First-principles data

According to PBEsol, a 2D sheet of GeSb₂SeTe₃ (uniaxial ΔL/L0 = +1.2% along the in-plane direction orthogonal to a shortest lattice vector) (remark: doubtful) has a valence band maximum below the vacuum level of 5.7 eV. At the HSE06@PBE level, B₇InN₈ (Cmm2) (P = 4 GPa) shows a computed electronic band gap of 3.8 eV. According to AM05, AgRe (Cmmm) has an average volume per atom of 16 Å³/atom. According to SevenNet-l3i5 (machine-learned potential), BaSnHf2O6 (P4/mmm) has a formation energy of -2.9 eV atom⁻¹. According to PBE, elemental silicon-II (+1.2% uniaxial deformation along [110]) has an average volume per atom of 15 Å³/atom. Experiment gives unstrained Si (Fd-3m) a volume of 20.02 Å³/atom (298 K, diffraction). According to r2SCAN, carbon (Fd-3m) (-1.5% uniaxial deformation along [110]) has a crystallographic density Dx of 3.583 g cm⁻³, an average distance from each atom to its closest neighbor of 1.528 Å, a shortest C–X distance (X in the first shell) of 1.528 Å, a first-shell C bond distance (max.) of 1.542 Å and an average transverse strain of 0.090 %. Measurements on unstrained C (diamond (bort), Fd-3m) find a density of 3.5 g/cm³. According to LDA, MoO₆Re (P4/mmm) ((001) biaxial strain, ε = -1%) has an average volume per atom of 13 Å³/atom. At the LDA (VWN) level, NbMoB4 (Pmmm) shows a D(E) averaged from about 0.2 eV below to about 0.2 eV above EF of 0.405 states/eV per atom. According to PBEsol, TaVO5 (P2/m) (at 10 GPa) (remark: doubtful) has an electron effective mass of 0.70 mₑ. At the PBE level, GaP (F-43m) (on the lattice of InP) shows an average distance from each atom to its closest neighbor of 2.583 Å and an average of the 4 shortest interatomic distances from the Ga site of 2.583 Å. At the LAK level, Nb₂Pt₃SSe₉ (P3m1) (at the lattice parameters of V₂Pt₃SSe₉) shows a D(E) averaged from about 0.4 eV below to about 0.4 eV above EF of 0.354 states/eV per atom. According to PBEsol, InLaN₃Sc (Imm2) has a θD^el of 324.5 K. At the PBE level, CaFeCoSb2 (I-4m2) (remark: not the ground state) shows an average volume per atom of 21 Å³/atom. According to RPBE, Co₂FeNi₄Pd (P-4m2) has an average volume per atom of 12 Å³/atom. According to PBE, CCu₃Hg (Pm-3m) ((001) biaxial strain, ε = -1.2%) has an average volume per atom of 13 Å³/atom. According to SCAN, Li₈O₆Zr (R-3) (remark: doubtful) has an electron effective mass of 1.91 mₑ. At the PBEsol level, GaLu₂Mg (Fm-3m) shows a formation energy of -0.3 eV atom⁻¹. At the GFN1-xTB (tight binding) level, Al₂As₃Ga₂Sb (R3m) ((11-20) biaxial strain, ε = +3%) shows an energy difference ΔE with respect to the unstrained lattice of 14.23 meV/atom and an average of the two in-plane principal stresses (tension taken as positive) of 3.162 GPa. According to PBE, CsF₆LiNi (F-43m) (remark: doubtful) has a harmonic mean of the directional hole effective masses of 5.545 mₑ. At the PBEsol level, copper shows a D(E) averaged from about 0.2 eV below to about 0.2 eV above EF of 0.296 states/eV per atom, an avg. Fermi velocity vF of 10.98 10⁵ m/s, a modulus of rigidity (Hill average) of 58.56 GPa, a Hill-averaged Young's modulus of 157.1 GPa, a C11 of 205.2 GPa and a C12 of 145.5 GPa. When it is measured, the shear modulus is 48.3 GPa (293 K, isotropic aggregate), the Young's modulus is 117 GPa (fcc), the C11 is 176 GPa (single crystal, 0 K) and the C12 is 121 GPa (single crystal, 300 K). According to rigid-ion Morse (force field), ZrTi3O8 (C222) (+3% uniaxial strain along [001], other dimensions held) has an energy difference ΔE with respect to the unstrained lattice of 10.98 meV/atom and a tension-positive uniaxial stress of 9.315 GPa. At the HSE06 level, GaAlSbBi (P3m1) (+0.75% biaxial strain in the (0001) plane) shows a computed electronic band gap of 0.0 eV. At the LDA level, wurtzite AlN (P63mc) (on the lattice of GaN) shows a softest optical mode frequency at q = 0 (negative if unstable) of 236.8 cm-1. At the PBE+U level, VS2O6 (P21/c) shows a lattice parameter a of 5.068 Å, a b lattice parameter of 7.222 Å, a c-axis lattice parameter of 8.947 Å and a β angle of the conventional unit cell of 123.7 °. At the vdW-DF-C09 level, lithium aluminium oxide (P6₃/mmc) shows a formation energy of -2.7 eV atom⁻¹. When LiAlO2 (P41212) is measured, the formation enthalpy is -1190 kJ/mol (298 K, Kubaschewski's thermochemical tables). According to PBEsol, CuCdZn2O4 (Pm) has an average volume per atom of 13 Å³/atom. According to r2SCAN, HfO₆Sr₂Ti (P4mm) (remark: doubtful: it includes the strain energy of another functional's geometry) has a formation energy of -3.6 eV atom⁻¹. According to PET-OMat-S (machine-learned potential), CsNbO₆W (Imma) has an average volume per atom of 16 Å³/atom. According to LDA, GeSiSn₂ (Pmm2) ((001) biaxial strain, ε = +1%) has a D(E) averaged from about 0.2 eV below to about 0.2 eV above EF of 0.062 states/eV per atom, an energy difference ΔE with respect to the unstrained lattice of 1.442 meV/atom and an average of the two in-plane principal stresses (tension taken as positive) of 0.932 GPa. At the SevenNet-0 (machine-learned potential) level, Cd₄HgS₆Zn (Cm) shows a bulk modulus K of 54 GPa. According to r2SCAN, magnesium metagermanate (Cm) (remark: doubtful) has a harmonic mean of the directional hole effective masses of 4.136 mₑ. At the PBE0@PBE level, bixbyite gallium sesquioxide (P = 10 GPa) shows a computed electronic band gap of 5.0 eV. In the lab, Ga2O3 (β) at ambient pressure shows a band gap of 4.6 eV (bulk sample, REELS).